According to HSE06@PBE, t-ZrO<sub>2</sub> (-4.5% (100) biaxial strain, out-of-plane dimension fixed) has a calculated energy gap of 6.0 eV. In the lab, unstrained ZrO2 (tetragonal, P42/nmc) shows a band gap of 5.8 eV.

According to r2SCAN, rhombohedral Sr<sub>2</sub>OS (R-3m) has a conduction-band effective mass of 0.47 m₀.

At the r2SCAN+rVV10 level, trigonal In<sub>2</sub>Sc<sub>4</sub>N<sub>3</sub>Sb<sub>3</sub> (P3m1) (lattice fixed to that of In<sub>2</sub>Al<sub>4</sub>N<sub>3</sub>Sb<sub>3</sub>) shows a DOS within ~0.4 eV of E<sub>F</sub> of 0.348 states/eV per atom.

According to SCAN, tetragonal MgCd<sub>2</sub>Mn<sub>3</sub>Te<sub>6</sub> (P4/mmm) (remark: doubtful: it includes the strain energy of another functional's geometry) has an E<sub>f</sub> of -0.4 eV atom⁻¹.

At the bond-order (force field) level, orthorhombic Cd<sub>3</sub>Se<sub>2</sub>Te (Cmc2<sub>1</sub>) (remark: without LO-TO splitting) shows an ω<sub>max</sub>(Γ) of 223 cm^-1.

At the rVV10 level, SnGeTe2 (Pmc21) shows a bulk elastic modulus of 24 GPa.

According to PBE0@PBE, NaSbF6 (Fm-3m) has a calculated minimum direct band gap of 8.219 eV.

According to r2SCAN+D3(BJ), trigonal LiInS<sub>2</sub> (P3m1) has a cell volume per atom of 22 A^3/atom. Experimentally, LiInS2 (Pna21) has a volume of 22.43 Å³/atom (diffraction).